Within DFT-r2SCAN, NbPS [Immm] is found to have a net moment of 0.00 μB/atom.
Within PET-MAD, on a structure that it relaxed and DFT didn't, PaHg₃(110) surface [Fm-3m] is found to have an adsorption energy of H by a learned potential, which relaxed the structure of -0.18 eV.
Within VASP (HSE06 single points, Freysoldt), threefold-coordinated oxygen vacancy adjacent to Ti and Sc in HfO₂ at Δμ(O) = −1.7 eV (remark: Fermi level 2 eV below the conduction edge) is found to have a formation energy of 2.64 eV.
Within r2SCAN+rVV10, K3SbSe4 [Cmc21] is found to have a volume of 31.4 Å³/atom. Experimentally, K3SbSe4 (R3c) has a volume of 31.74 Å³/atom (diffraction).
Within DFT-r2SCAN, MgZrIr₂Sb₂ [P-4m2] is found to have a calculated band gap of 0.00 eV.
Within DFT-r2SCAN, magnesium sulphate [R-3c] is found to have a calculated band gap of 6.33 eV.
Within DFT-r2SCAN, a H interstitial in LuIr₃B₄ [P6₃/m] is found to have a binding energy of one added H atom of -1.37 eV, a volume that one added H atom takes up of 3.4 Å³ and a change of the cell's net moment with one H atom added of 0.00 μB.
a crystal of GaP with zinc doping of 10^18.8 per cm³, thermally annealed at 550 °C following 1000 °C growth at anion share 0.45 under hydrogen at 10^−1 bar was studied in VASP (PBEsol with hybrid band edges), where its log10 of the holes per cm³ equals 18.71, its acceptor level equals 0.0451 eV, its log10 of the compensating charge per cm³ equals 16.46 and its supersaturation equals -0.415 eV.
Within r2SCAN+rVV10, ThRhSb(100) surface [F-43m] is found to have an ionization energy of 3.59 eV.
PdPtSi(210) surface [Pnma] was studied in DFT-r2SCAN, where its surface energy equals 1.45 J/m2.
Within VASP (PBEsol with hybrid band edges), 400 °C-annealed ZnTe with a CdTe content of 10% and phosphorus doping of 10^19.6 cm⁻³ (growth conditions: 1000 °C, anion share 0.33, 10^0 bar hydrogen) is found to have a log10 of the holes per cm³ of 19.56, a log10 of the compensating charge per cm³ of 18.52, a log10 of the solubility per cm³ of 19.24 and a supersaturation of 0.182 eV.
Within DFT-r2SCAN, Eu₃O₄Cl [I-4m2] is found to have a density of 6.20 g/cm³ and a cohesive energy of 5.38 eV/atom.
Within DFT-r2SCAN, tantalum orthoborate [I4₁/amd] is found to have an energy of formation of -2.93 eV/atom.
10^19 cm⁻³ Ga-doped silicon grown at a temperature of 1000 °C was studied in our DFT code (r2SCAN) (remark: an upper limit), where its log10 of the compensating charge per cm³ equals 12.
Within DFT-HSE06, pyrochlore TlTaO₃ is found to have a calculated band gap of 0.99 eV.
Within HSE (25% exact exchange in Si, 33% in Ge) defect energies with mass action, Ge, doped with 10^19.8 cm⁻³ Ga, grown at 600 °C (remark: in holes, at the solubility limit) is found to have a log10 of the doping limit per cm³ of 20.46.
the Al Σ5(310) grain boundary co-doped with Co and Y was studied in VASP (PBEsol), where its boundary energy equals -0.726 J/m², its work of separation equals 2.35 J/m² and its segregation energy equals -1.03 eV per solute.
AgSc₄InS₈ [F-43m] was studied in DFT-PBEsol, where its energy of formation equals -1.54 eV/atom.
Tb2W2Si2C [C2/m] (species: N2) was studied in DFT-r2SCAN, where its energy given off on taking up N2 equals 4.73 eV per molecule and its mass that the first step takes up as N2 equals 3.7 %.
BaNbF₆ [P-1] was studied in DFT-r2SCAN (remark: the magnetic order is undecided), where its net moment equals 0.00 μB/atom.
NiRhSb₂Te₂ [Pm] was studied in DFT-r2SCAN, where its density equals 8.05 g/cm³, its cohesive energy equals 3.65 eV/atom and its states at Fermi level equals 0.428 per eV per atom.
Ti₂Co₂Ga₁₀H [I4mm] (without spin polarization) was studied in DFT-r2SCAN, where its density equals 7.14 g/cm³, its cohesive energy equals 3.53 eV/atom and its states at Fermi level equals 0.324 per eV per atom.
Within DFT-PBE, Ti₂Ir(110) surface [I4/mmm] is found to have a surface energy of 2.13 J/m2.
Within DFT-r2SCAN, alpha-diplatinum silicide(001) surface is found to have a surface energy of 1.53 J/m2.